First-principles data

## ZrTa2C (Cmmm), under biaxial strain of +2% in the (001) plane
r²SCAN results
minimum optical phonon frequency ω_min at the Γ point (imaginary modes negative): 112.5 cm^-1

## cubic manganese hexafluorozirconate (Fm-3m), +1% (001) biaxial strain, out-of-plane dimension fixed
PBE0 results
calculated electronic band gap: 6.63 eV

## CdAlSbO (Cm)
PBEsol results
density of states within about 0.4 eV of the Fermi energy: 0.178 states/eV per atom
largest normal-mode wavenumber at the simulation cell's Brillouin-zone center: 693.3 cm^-1

## Mg2PbSnSe4 (Pmm2)
SCAN+rVV10 results
remark: doubtful: it includes the strain energy of another functional's geometry
enthalpy of formation: -0.90 eV atom⁻¹

## LiYAuTl (F-43m)
PET-OMat-S (machine-learned potential) results
Voigt–Reuss–Hill shear modulus: 31.45 GPa
Young's modulus (Voigt–Reuss–Hill average): 81.95 GPa
C11: 92.18 GPa
C12: 57.93 GPa
C44: 47.20 GPa
Poisson's ratio (Voigt–Reuss–Hill average): 0.303

## CrAl (Pm-3m)
PBEsol results
remark: not the ground state
magnetic moment per atom: 1.32 Bohr magnetons per atom

## Cd3AsClI2 (Pm)
MACE-MPA-0 (machine-learned potential) results
Voigt–Reuss–Hill shear modulus: 6.47 GPa
Young's modulus (Voigt–Reuss–Hill average): 17.25 GPa
Poisson's ratio (Voigt–Reuss–Hill average): 0.332
longitudinal wave speed c_L in a polycrystal: 2.394 km/s
polycrystalline transverse sound velocity: 1.200 km/s
θ_D from the mean sound velocity: 120.2 K

## ScRhNiIn (F-43m)
HSEsol results
minimum optical phonon frequency ω_min at the Γ point (imaginary modes negative): 134.2 cm^-1

## Sc3InN4 (Pmmm), -2.4% biaxial strain in the (010) plane
r²SCAN results
minimum optical phonon frequency ω_min at the Γ point (imaginary modes negative): 151.5 cm^-1

## Hg4STe3 (Pmm2)
PET-MAD-S 1.6 (machine-learned potential) results
remark: without LO-TO splitting
ω_max(Γ): 224 cm^-1

## Lu3GaC2F4 (Cm)
LC-ωPBE results
calculated electronic band gap: 6.82 eV

## HfSnO4 (C2/c), +1.5% (100) biaxial strain, out-of-plane dimension fixed
r²SCAN results
remark: without LO-TO splitting
ω_max(Γ): 709 cm^-1

## PbCr2O6 (P-31m)
HSE12s results
calculated electronic band gap: 0.00 eV

## YLuO2H2 (P-4m2)
MACE-MPA-0 (machine-learned potential) results
enthalpy of formation: -2.44 eV atom⁻¹

## Sr2NbO4 (I4/mmm)
HSE06 results
minimum optical phonon frequency ω_min at the Γ point (imaginary modes negative): 90.06 cm^-1

## Sr2AuP (R3m)
r²SCAN results
calculated electronic band gap: 0.59 eV

## WIr2In (P4/mmm)
HSE12s+SOC results
average volume per atom: 15.6 Å3/atom

## FeMn4 (I4/m), at p = 12 GPa
MEAM (force field) results
average volume per atom: 11.5 Å3/atom

## LaH2Br (R-3m), at 3 GPa
r2SCAN+D3(BJ)-ATM results
average volume per atom: 17.4 Å3/atom

## LiO8 (C2)
OFR2 results
density of states within about 0.2 eV of the Fermi energy: 0.296 states/eV per atom

## CuAu-ordered copper indium disulfide
LDA results
B_0: 82 GPa
expt.: CuInS2 (I-42d): bulk modulus = 75 GPa

## CaVZnF6 (P312), under biaxial strain of +3.6% in the (0001) plane
PBEsol results
calculated electronic band gap: 0.38 eV

## ScRh3 (P63/mmc)
PBEsol results
density of states within about 0.2 eV of the Fermi energy: 0.786 states/eV per atom
Voigt–Reuss–Hill shear modulus: 94.25 GPa
Young's modulus (Voigt–Reuss–Hill average): 245.7 GPa
C11: 346.1 GPa
C12: 146.5 GPa
C13: 125.1 GPa

## Sr2CN2ClBr (Cm)
optB88-vdW results
average volume per atom: 22.3 Å3/atom

## PbAl2ZrO6 (P-3m1)
HSE06 results
calculated electronic band gap: 1.82 eV

## Mo4As7P (P3m1)
r²SCAN results
enthalpy of formation: -0.27 eV atom⁻¹

## LaScNi2Al2 (P-3m1)
SOGGA results
average volume per atom: 18.2 Å3/atom

## ScAuSe2 (R3m)
optB88-vdW results
conduction-band effective mass: 0.44 m_0

## K2PbGeBr6 (R3), at 1.5 GPa
HSE06 results
minimum optical phonon frequency ω_min at the Γ point (imaginary modes negative): 30.31 cm^-1

## CaMg5As4 (P-3m1), -4.5% (10-10) biaxial strain, out-of-plane dimension fixed
HSE06 results
calculated minimum direct band gap: 2.310 eV
energy relative to the unstrained structure: 40.25 meV per atom
average in-plane stress (tensile positive): -7.120 GPa

## Au2In2SeS3 (Cm)
r²SCAN results
remark: without LO-TO splitting
ω_max(Γ): 339 cm^-1

## delafossite CuInO2 (R-3m)
AM05 results
average volume per atom: 14.0 Å3/atom
expt.: volume = 13.60 Å³/atom (diffraction)